DFT results

- TbB<sub>4</sub> (P4/mbm, no. 127): HSE06 volume 10.1 Å³ per atom [measured: volume 10.22 Å³/atom (diffraction)]
- HgCdSBr (Cmmm, no. 65): r2SCAN+rVV10, corrected for spin-orbit coupling energy of formation -0.34 eV per atom
- KBiSe2 (R-3m): optB88-vdW energy of formation -0.86 eV per atom
- NaCl-type NdN: LDA volume 16.3 Å³ per atom [measured: volume 17.18 Å³/atom (diffraction)]
- L12 FeNi3 (Pm-3m): revPBE+D3 bulk modulus 217 GPa
- tetragonal Mo<sub>2</sub>N: r2SCAN+rVV10 lattice constant a 4.248 Å, lattice constant c 7.899 Å [measured: a = 4.21, c = 8.06 Å (tetragonal)]
- LaNi (Cmcm, no. 63): vdW-DF-cx volume 21.8 Å³ per atom
- tetragonal CsAuCl<sub>3</sub> perovskite: revTPSS volume 31.1 Å³ per atom [measured: volume 30.49 Å³/atom (diffraction)]